AlGe in Pbca | r²SCAN | G 50 GPa | E 121 GPa
In24MnAs7Te24 in P1 | r²SCAN+rVV10 | V/N 33.3 Å³/atom
Pd16S7 in I-43m | r²SCAN | V/N 15.8 Å³/atom; vs experiment: volume 15.48 Å³/atom (diffraction)
NbHfB4 in Immm | RPBE | H adsorption energy (RPBE) -0.61 eV
Sn3NiSr in I4mm | GGA-PBEsol | formation enthalpy -0.48 eV/atom
B-Nb2O5 in C2/c, neutral Nb vacancy | r²SCAN | net magnetic moment of the vacancy supercell relative to the pristine supercell 1 Bohr magnetons
Sb2TeO6 in C2/c | HSE | magnetization M 0.00 μ_B/atom
Ga4CdAs4Se in R3m, (11-20) surface | r²SCAN | ionization energy (IE) calculated with a semilocal XC functional 5.19 eV | semi-local DFT electron affinity (EA) 4.44 eV
Ta2HfC2 in Immm, (011) surface | r²SCAN | surface energy per unit area 2.78 J m-2
V3Si2O8 in Cmce | HSE | calculated minimum vertical gap between the valence and conduction bands 1.88 eV | mass per unit volume 4.28 g/cm^3 | E_compound − E_competing phases 50 meV atom⁻¹
Y2MgTe4 in R-3m | r²SCAN+rVV10 | magnetization M 0.00 μ_B/atom
Ni7Co in Fm-3m, neutral Ni vacancy, Ni-rich chemical potentials | r²SCAN | energy of formation 1.63 eV